zirconium tantalum ruthenium boride (Zr2TaRu5B2) in P4/mbm by r2SCAN -> density 10.71 g/cm³, energy above competing phases -77 meV/atom, cohesive energy 7.04 eV/atom, states at Fermi level 0.26 per eV per atom
lithium zinc tin sulfide (Li2ZnSnS4) in Pmn2_1 by HSE06 -> calculated least direct gap 3.02 eV, calculated band gap with spin-orbit coupling 3.02 eV; vs measured: Li2ZnSnS4 (Pc): band gap 2.87 eV (powder, diffuse reflectance); Li2ZnSnS4 (phase not stated): band gap 2.87 eV
Sb4Se3S3 in Pmc21, interstitial O by r²SCAN+rVV10, against HSE06's band edges -> defect's donor level, below the conduction-band bottom 1.22 eV
Ca2OSe in P4/nmm by r²SCAN+rVV10 -> volume 20.4 Å³/atom